First-principles data

Crystal & Symmetry & Case & Functional & Remark & Result & experimental value \\
\hline
γ''-NbNi$_{3}$ & - & - & DFT (PBEsol) & - & bulk modulus K 233 GPa & - \\
CdCuSi & P63/mmc & - & DFT (PBEsol) & - & ρ$_{0}$ × λ (∥ c) 6.268 10⁻¹⁶ Ω m² & - \\
LiPt$_{5}$ & P6/mmm & - & PET-OMAD-S (machine-learned potential) & - & volume 17.2 A^3/atom & - \\
AlBAs2 & P-4m2 & - & DFT (PBEsol) & - & bulk modulus K 96 GPa & - \\
N$_{4}$Nb$_{2}$RuZr & P$\bar{6}$m2 & - & DFT (PBEsol) & - & theoretical E$_{gap}$ 0.00 eV & - \\
rhombohedral Al$_{4}$C$_{3}$ & R$\bar{3}$m & 15 GPa & DFT (PBE) & - & conduction-band effective mass 0.34 m_e & - \\
chalcopyrite InLiTe$_{2}$ & I$\bar{4}$2d & - & DFT (PBEsol) & doubtful: differences from other cells or methods may come from unequal k-meshes, smearings or other settings & mean coefficient of linear thermal expansion at T = 300 K 7.822 10⁻⁶/K; Grüneisen constant γ at 300 K 0.506 & - \\
cassiterite (O$_{2}$Sn) & - & +2.25% equibiaxial strain in (001), other strain components zero & DFT (PBEsol) & - & mean nearest-neighbour distance 2.085 Å; min. O–1NN distance 2.085 Å; distance from O to its farthest first-shell neighbor 2.120 Å & - \\
fcc Ir & - & [001], [110] shear strain component = +4.5% & r2SCAN meta-GGA & - & resistivity ρ at 300 K 5.1 μΩ-cm & unstrained Ir (Fm-3m): resistivity = 5.3 μΩ cm (298 K, near room temperature) \\
Hf2WCN2 & P3m1 & on the lattice of Nb2WCN2 & DFT (PBEsol) & - & ρ$_{0}$ × λ (∥ c) 35.42 10⁻¹⁶ Ω m² & - \\
SrCd2Sb2 & P-3m1 & - & DFT (PBEsol) & - & C$_{44}$ 11.80 GPa; Hill-averaged Poisson ratio 0.312; longitudinal wave velocity of the polycrystalline aggregate 3.277 km/s; aggregate shear-wave velocity V$_{S}$ 1.711 km/s; elastic Debye temperature θ$_{D}$ 184.0 K & - \\
rock-salt PbSe & Fm-3m & +3.6% uniaxial strain along [001], other dimensions held & HSE06 hybrid DFT & - & theoretical direct gap E$_{g}$,dir 0.814 eV & unstrained PbSe (rocksalt, Fm-3m): smallest direct gap = 0.29 eV (300 K) \\
YGaN2 & P-4m2 & - & PW91 & - & elastic Debye temperature θ$_{D}$ 361.3 K & - \\
MoN$_{3}$Nb$_{2}$ & P$\bar{6}$m2 & - & r2SCAN meta-GGA & - & ρ$_{0}$ × λ (∥ c) 16.62 10⁻¹⁶ Ω m² & - \\
LuPt$_{2}$Sb$_{2}$Y & P$\bar{4}$m2 & - & optB88-vdW & doubtful: it includes the strain energy of another functional's geometry & ΔE$_{mix}$ vs. F$\bar{4}$3m YPtSb and F$\bar{4}$3m LuPtSb 1.670 meV per atom & - \\
AlGaN$_{2}$ & R$\bar{3}$m & - & HSE06@PBE & - & theoretical direct gap E$_{g}$,dir 4.172 eV & - \\
GaBP2 & P3m1 & - & DFT-LDA & doubtful: the gap is so narrow that the bands may be inverted & orientationally averaged effective hole mass (harmonic average) 0.317 m_e & - \\
zinc-blende AsGa & F$\bar{4}$3m & ε$_{biax}$ = -1.2% in the (001) plane & GFN1-xTB (tight binding) & - & energy difference ΔE with respect to the unstrained lattice 1.936 meV per atom; average of the two in-plane principal stresses (tension taken as positive) -1.081 GPa & - \\
ilmenite NaO$_{3}$Sb & - & - & PET-OMAD-S (machine-learned potential) & - & volume 13.2 A^3/atom & volume = 12.92 Å³/atom (diffraction) \\
HfMoN & P3m1 & - & PET-OMAD-S (machine-learned potential) & without LO-TO splitting & top zone-centre optical mode 572 1/cm & - \\
metacinnabar (HgS) & - & - & DFT-LDA & - & longitudinal wave velocity of the polycrystalline aggregate 3.372 km/s; aggregate shear-wave velocity V$_{S}$ 1.442 km/s; elastic Debye temperature θ$_{D}$ 166.3 K & HgS (cinnabar, P3121): longitudinal speed of sound = 2.4 km/s, transverse speed of sound = 1.27 km/s; HgS (phase not stated): Debye temperature = 152 K (calorimetric, extrapolated to 0 K) \\
AuInPd & F$\bar{4}$3m & - & r2SCAN meta-GGA & - & near-Fermi-level density of states (DOS, window half-width ≈ 0.2 eV) 0.409 states/eV per atom; average Fermi velocity 10.18 10⁵ m/s; Drude plasma energy ħω_p averaged over directions 7.647 eV; direction-averaged ρλ 8.890 10⁻¹⁶ Ω m² & - \\
CdSnSSe & R3m & - & PET-OMAD-S (machine-learned potential) & - & volume 23.0 A^3/atom & - \\
B2 AlIr & - & 2 GPa & r2SCAN meta-GGA & - & average Fermi velocity 4.273 10⁵ m/s; Drude plasma energy ħω_p averaged over directions 4.343 eV; direction-averaged ρλ 24.31 10⁻¹⁶ Ω m² & - \\